When Sb2O5 (C2/c) is measured, the density is 6.7 g/cm³. With DFT-r2SCAN, we obtain for Sb2O5 (No. 14) a lattice constant a of 9.794 Å, a lattice constant b of 4.848 Å, a lattice constant c of 7.208 Å, a density of 6.706 g/cm³, a mean distance to the nearest neighbour of 1.939 Å and a β of the conventional cell of 110.5 °.
When unstrained NbPb2ScO6 (alloy, Pm-3m) is measured, the band gap is 3.2 eV (optical absorption edge). With DFT-PBEsol, we obtain for NbPb2ScO6 (No. 38) ((100) in-plane biaxial strain of -3%) a computed band gap of 2.66 eV.
Calculations on ordered In0.5Al0.5Sb (No. 115) with DFT-PBEsol yield an energy of formation of -0.09 eV per atom.
With PBE+U, we obtain for FeCoCsF6 (No. 15) a volume of 16.5 Å³ per atom.
With DFT-r2SCAN, we obtain for PbSi3 (No. 115) a density of states within about 0.2 eV of the Fermi level of 0.046 states/eV per atom.
With EAM (force field), we obtain for L12 AuPd3 ((110) in-plane biaxial strain of -1%) (remark: without LO-TO splitting) a top optical phonon of 196 cm⁻¹.
With PET-MAD-S 1.6 (machine-learned potential), we obtain for Ni2NBr (No. 115) (remark: doubtful: it relaxed to a cell whose proportions differ from the given one's by over 8%) a shear modulus (Hill average) of 19.90 GPa, a Young's modulus (Hill average) of 55.58 GPa, an elastic constant C11 of 151.1 GPa, an elastic constant C12 of 32.18 GPa, an elastic constant C13 of 64.22 GPa and an elastic constant C33 of 203.2 GPa.
With PW91, we obtain for MnCoAg2O4 (No. 119) an energy of formation of -0.69 eV per atom.
With rev-vdW-DF2, we obtain for ordered Sn0.25Ge0.75Se (No. 6) (+0.75% strain applied along the [010] axis) an energy relative to the unstrained cell of 0.208 meV/atom and a uniaxial stress, positive in tension of 0.370 GPa.
Calculations on SnGeSb2Te5 (No. 1) (P1 configuration, 44% heteroatomic pairs) with SevenNet-l3i5 (machine-learned potential) yield an energy of formation of -0.13 eV per atom.
Calculations on MgZn2O3 (Cm) (-0.75% biaxial strain in the (001) plane) with PET-OMAD-S (machine-learned potential) yield an energy relative to the unstrained cell of 0.689 meV/atom and a mean in-plane stress, positive in tension of -1.257 GPa.
Calculations on InSc6YN8 (No. 65) with vdW-DF-cx yield a volume of 11.9 Å³ per atom.
Calculations on RhCaO2S (No. 123) with SCAN yield a density of states within about 0.2 eV of the Fermi level of 1.001 states/eV per atom.
Experiment gives CsI (Pm-3m) an electronic permittivity of 3.07 and a refractive index of 1.788 (undoped). With PBE+D3(BJ), we obtain for CsCl-type CsI (No. 221) a mean electronic relative permittivity of 3.198, a long-wavelength refractive index (mean over directions) of 1.788 and a birefringence (extraordinary less ordinary index) of 0.000.
With DFT-r2SCAN, we obtain for Ga4AsSb3 (Cm) (at 2 GPa) a volume of 26.4 Å³ per atom.
Calculations on K4HgP2 (R-3m) with DFT (LDA) yield a hole mass (harmonic mean over directions) of 2.150 m_e.
With DFT (LDA), we obtain for MnNa2F4 (No. 139) a volume of 13.5 Å³ per atom.
With DFT (LDA), we obtain for RhIr2NbO8 (Imm2) a density of states within about 0.4 eV of the Fermi level of 0.344 states/eV per atom.
With DFT-r2SCAN, we obtain for Nb3W3PtAl (R3) a volume of 16.4 Å³ per atom.
Calculations on YScGaN3 (Imm2) (at 5 GPa) with DFT-PBEsol yield a hole mass (harmonic mean over directions) of 0.447 m_e.
Calculations on MoZrCN (No. 156) with DFT-PBE yield a density of states within about 0.2 eV of the Fermi level of 0.380 states/eV per atom and a mean Fermi velocity of 3.714 10⁵ m/s.
With SCAN, we obtain for ZrSiC2 (No. 156) a volume of 13.3 Å³ per atom.
Experimentally, YN (Fm-3m) has a = 4.894 Å (powder) and a density of 5.89 g/cm³ (X-ray density). Calculations on B1 YN with DFT-PBEsol yield a lattice constant a of 4.856 Å, a density of 5.968 g/cm³, a mean distance to the nearest neighbour of 2.428 Å, a shortest distance from N to its first shell of neighbours of 2.428 Å and a longest distance from N to its first shell of neighbours of 2.428 Å.
With HSEsol, we obtain for ordered AlP0.5As0.5 (No. 156) (+1.5% strain applied along the [11-20] axis) a computed band gap of 1.79 eV.
Calculations on Ni5IrFe2 (No. 139) (at a pressure of 8 GPa) with DFT-PBE yield a density of states within about 0.2 eV of the Fermi level of 0.897 states/eV per atom, a spin polarisation near the Fermi level of -34.01 % and a largest spin moment on one atom of 2.821 μB.
Calculations on Pb4MgSe3Te2 (No. 8) (+2.25% shear, axes [100] and [010]) with mBJ yield a computed smallest direct gap of 1.330 eV.
With MACE-MPA-0 (machine-learned potential), we obtain for Ga2In4P3As3 (No. 8) (-0.75% strain applied along the [001] axis) a volume of 26.0 Å³ per atom.
Calculations on ordered Na2S0.5Se0.5 (No. 123) ((001) in-plane biaxial strain of -1%) with DFT-PBEsol (remark: without LO-TO splitting) yield a top optical phonon of 241 cm⁻¹.
Calculations on ordered K0.5Rb1.5NiO2 (No. 38) (biaxially strained by +2.4% in the (001) plane, cell otherwise fixed) with SevenNet-l3i5 (machine-learned potential) yield an energy relative to the unstrained cell of 4.101 meV/atom and a mean in-plane stress, positive in tension of 1.114 GPa.
With r2SCAN+D3(BJ), we obtain for ordered AlSe0.625S0.375 (No. 156) (at the lattice parameters of Ga8Se5S3) a mean electron mass of 0.51 electron masses.
Experimentally, Li3AsO4 (Pmn21) has a formation enthalpy of -1702.4 kJ/mol (298.15 K). With PBE+rVV10L, we obtain for Li3AsO4 (No. 139) (remark: doubtful: it includes the strain energy of another functional's geometry) an energy of formation of -1.75 eV per atom.
When FeNbSb (F-43m) is measured, the band gap is 0.41 eV (room-temperature FTIR reflectance). Calculations on FeNbSb half-Heusler with HSE03 yield a computed band gap of 1.11 eV.